DFT results

Within DFT (PBEsol), monoclinic IrCaB in C2/m is found to have a calculated energy gap of 0.0 eV.
Within MACE-MPA-0 (machine-learned potential), FeRh2Al8 in Immm (remark: not the ground state) is found to have a lowest zone-center optical phonon frequency (negative if imaginary) of -58.96 cm⁻¹.
A neutral Pt vacancy (VPt) (next to 10 Cu and 2 Pt) in triclinic Cu7Pt3 in P-1 (calculated in a cell of 30 atoms) was studied in r2SCAN meta-GGA, where its electronic density of states near the Fermi level (within about 0.4 eV) equals 0.418 states/eV per atom.
A Sb-on-Sn substitution (SbSn) (site 2 of 2) in orthorhombic Sn2Cu5Ag in Pmm2 (Sb doping level: 25%) was studied in BEEF-vdW, where its electronic density of states near the Fermi level (within about 0.4 eV) equals 0.261 states/eV per atom.
Within HSE06 hybrid DFT, a La-on-Sr substitution (LaSr) in hexagonal Al2Ag3Sr in P6/mmm (La doping level: 16.7%) is found to have an electronic density of states near the Fermi level (within about 0.4 eV) of 0.407 states/eV per atom.
An Au-on-Ag substitution (AuAg) in monoclinic Al3AgTi2 in C2/m (substituted fraction x = 1/6) was studied in PET-OMat-S (machine-learned potential), where its substitutional energy equals -0.9 eV.
Within PET-OMat-S (machine-learned potential), Mn5Fe in P-6m2 is found to have a K0 of 148 GPa.
Within vdW-DF2, a 2D sheet of rhombohedral La2SeF2Cl2 in R-3m (1L) is found to have a CBM depth below vacuum of 4.5 eV.
Within DFT (PBEsol), a neutral Au vacancy (site 1 of 2) in Nb13Au3 in Pmmm (32-atom cell, Nb-rich) is found to have an E_form of 3.4 eV.
Ru2AlGa3 in C2 was studied in HSE06 hybrid DFT, where its crystal density equals 8.754 g/cm³, its average nearest-neighbor distance ⟨dNN⟩ equals 2.556 Å, its a equals 4.710 Å, its unit-cell parameter b equals 8.113 Å, its unit-cell edge length c equals 4.943 Å and its conventional-cell β equals 118.3 deg.
A Zr-on-Al substitution (ZrAl) in chalcopyrite AlCuS2 (substituted fraction x = 1/10) was studied in r2SCAN meta-GGA, where its net spin magnetisation per cell equals 1 μB and its largest local magnetic moment (spin contribution) equals 0.548 μB.
Within DFT-LDA, a N-on-C substitution (NC) (site 2 of 8) in monoclinic NbTa4Hf3C8 in Cm (substituted fraction x = 1/24) (remark: doubtful: it includes the strain energy of another functional's geometry) is found to have a substitutional energy of -2.5 eV.
Within DFT (PBEsol), Zr substituting for Al (4-fold site) in Ca2Al2O5 in Ima2 (1 in 8) is found to have an a of 14.84 Å, a unit-cell parameter b of 5.349 Å, a unit-cell edge length c of 5.241 Å, a doped-site bond distance d_avg, averaged over the 4 nearest neighbours of 1.995 Å and a ΔV_atom/V_atom of 2.887 %.
The (11-20) surface of RuRh2 in P-3m1 (5.3 Å film) was studied in r2SCAN meta-GGA, where its work function Φ equals 4.7 eV.
Within HSE06 hybrid DFT, the monoclinic FeTlS2 (1 0 0) surface in C2/m (15.1 Å slab) (remark: not the ground state; doubtful) is found to have an electronic density of states near the Fermi level (within about 0.2 eV) of 0.273 states/eV per atom.
A Hf-on-Cu substitution (HfCu) (site 1 of 2) in kesterite-type SnZnCu2Se4 (substituted fraction x = 1/10) was studied in HSE06 hybrid DFT (remark: doubtful: it includes the strain energy of another functional's geometry), where its substitutional energy equals 0.8 eV.
A neutral Y vacancy (VY) (next to 6 Al, 12 Ni and 2 Y) in hexagonal AlNi3YB in P6/mmm (pure-element reservoirs, 36-atom supercell) was studied in DFT-LDA (remark: doubtful: it includes the strain energy of another functional's geometry), where its E_form equals 1.9 eV.
Within PET-OMAD-S (machine-learned potential), monoclinic WBi2O6 in C2/m is found to have a volume of 14 Å³/atom. As measured, it has a volume of 14.40 Å³/atom (diffraction).
A Ge-on-As substitution (GeAs) (next to 3 Au and 6 Ca) in trigonal AuCaAs in P31m (substituted fraction x = 1/9) was studied in DFT-LDA, where its calculated energy of the lowest unoccupied state relative to the highest occupied state equals 0.000 eV.
the cubic UAs (0 0 1) surface in Fm-3m (17.1 Å slab) was studied in rVV10, where its net magnetic moment μ equals 1.2 Bohr magnetons per atom.
Within DFT (PBEsol), the (10-10) surface of TiTaC2 in P-3m1 (3.6 Å film) is found to have an electronic density of states near the Fermi level (within about 0.2 eV) of 0.441 states/eV per atom.
monoclinic VTiO4 in C2/m was studied in PBEsol+SOC, where its net magnetic moment μ equals 0.2 Bohr magnetons per atom.
the monoclinic Pb3SSeTe (1 0 0) surface in C2/m (6.5 Å slab) was studied in DFT-LDA (remark: doubtful: it includes the strain energy of another functional's geometry), where its E_surf equals 0.7 J m⁻².
hexagonal ordered In0.5Ga0.5Se in P-6m2 was studied in HISS, where its calculated largest gap near EF equals 1.588 eV and its calculated energy of the lowest unoccupied state relative to the highest occupied state equals 1.588 eV.